{"formula": "Ca5Si2N6", "sg": "C2/m", "xc": "HSE06", "calculated least direct gap [eV]": 3.76}
{"formula": "HgGeS", "sg": "P21/m", "xc": "r²SCAN+rVV10", "calculated least direct gap [eV]": 1.31}
{"formula": "Rb3ScF6 (rubidium scandium fluoride)", "sg": "Fm-3m", "xc": "HSE06", "calculated least direct gap [eV]": 8.40}
{"formula": "Bi3SbS6", "sg": "P21/m", "xc": "HSE06", "calculated least direct gap [eV]": 1.65, "density [g/cm³]": 5.77, "energy above competing phases [meV/atom]": 25}
{"formula": "Sr2PtB10 (strontium platinum boride)", "sg": "Pbam", "xc": "HSEsol", "calculated least direct gap [eV]": 0.16, "calculated band gap with spin-orbit coupling [eV]": 0.08, "density [g/cm³]": 5.66, "energy above competing phases [meV/atom]": 46}
{"formula": "K2PtAs2 (potassium platinum arsenide)", "sg": "Cmcm", "xc": "r²SCANh", "calculated least direct gap [eV]": 1.07, "calculated band gap with spin-orbit coupling [eV]": 1.06, "density [g/cm³]": 4.99, "energy above competing phases [meV/atom]": -13}
{"formula": "NaBaP3O9·3H2O", "sg": "P-1", "xc": "r²SCAN0", "calculated least direct gap [eV]": 8.46, "density [g/cm³]": 2.78, "energy above competing phases [meV/atom]": 36, "experiment": "density = 2.771 g/cm³ (single crystal, X-ray density)"}
{"formula": "Li4WO5", "sg": "I4", "xc": "HSE06", "calculated least direct gap [eV]": 4.85, "experiment": "Li4WO5 (P-1): band gap = 4.12 eV (powder, UV-Vis diffuse reflectance)"}
{"formula": "Na8Si7O18", "sg": "R-3m", "xc": "HSE06", "calculated least direct gap [eV]": 6.65}
{"formula": "BiAl(BO3)2", "sg": "R-3", "xc": "HSE06", "calculated least direct gap [eV]": 5.80}
{"formula": "beta-Na2S2", "xc": "HSE06", "calculated least direct gap [eV]": 2.35}
{"formula": "Ge3Se4", "sg": "P212121", "xc": "HSE06", "calculated least direct gap [eV]": 1.99, "calculated band gap with spin-orbit coupling [eV]": 1.76}